DFT results

* Al2NP (R3m, No. 160): DFT (LDA) formation energy from the elements -0.9 eV per atom
* NbIr (Cmmm): HSE12s mean atomic volume 16 A^3/atom [measured: NbIr (P4/mmm): volume = 15.68 Å³/atom (diffraction)]
* TaNb2Pd3 (P4/mmm): DFT (PBEsol) formation energy from the elements -0.3 eV per atom
* RuSi2Ti (Pmn2_1, No. 31): rSCAN (remark: doubtful: it includes the strain energy of another functional's geometry) formation energy from the elements -0.6 eV per atom
* ordered Ga0.5Al0.5Se0.5S0.5 (P3m1, No. 156), -2% equibiaxial strain in (0001): evGW0@r2SCAN computed VBM–CBM gap 2.5 eV
* BaInO6I (P312): DFT (r2SCAN) formation energy from the elements -1.6 eV per atom
* MnCo2 (Fd-3m): MS0 net magnetization 2.4 μB per atom
* AgFeNi (I4mm, No. 107): DFT (PBEsol) second-order elastic constant C12 92.11 GPa, second-order elastic constant C13 141.8 GPa, second-order elastic constant C33 203.7 GPa, second-order elastic constant C44 90.80 GPa, maximum site-projected spin moment 2.716 μB, Poisson's ratio (Hill) 0.334
* HgSeSi (Pmn2_1, No. 31): hybrid DFT (HSE06) (remark: doubtful: it relaxed to a cell whose proportions differ from the given one's by over 8%) formation energy from the elements 0.0 eV per atom
* AlNbO4 (I-4m2, No. 119), initial space group I-4m2: RPA@r2SCAN formation energy from the elements -2.9 eV per atom
* ordered Zr0.5Ti1.5OS (P3m1, No. 156), using the ZrTi3C2S2 cell parameters: hybrid DFT (HSE06) computed VBM–CBM gap 0.0 eV
* ordered Cs0.5Rb1.5Te0.5Se0.5 (I2_12_12_1, No. 24): SevenNet-0 (machine-learned potential) shear modulus (VRH average) 4.66 GPa, Hill Young's modulus EH 12.35 GPa, Γ-point frequency of the computational cell's topmost phonon branch 78.43 cm^-1, energy relative to the composition-weighted average of CsRb3Te2 and CsRb3Se2 in their P-4m2 forms 7.203 meV per atom, Poisson's ratio (Hill) 0.325, speed of sound (longitudinal, polycrystalline) 2.348 km s⁻¹
* NbSTe (P3m1), on the lattice of VSTe: hybrid DFT (HSE06) computed VBM–CBM gap 0.0 eV
* IrRhZnGa (F-43m): optB86b-vdW bulk modulus B0 217 GPa
* Te (Pm-3m, No. 221): DFT (LDA) DOS near EF (about ±0.2 eV) 0.548 states/eV per atom, mean Fermi velocity ⟨vF⟩ 16.10 10⁵ m/s, ħω_p (directional average) 11.05 eV, direction-averaged ρλ 6.490 10⁻¹⁶ Ω m²
* YGe3 (Pm-3m): DFT (LDA) bulk modulus B0 88 GPa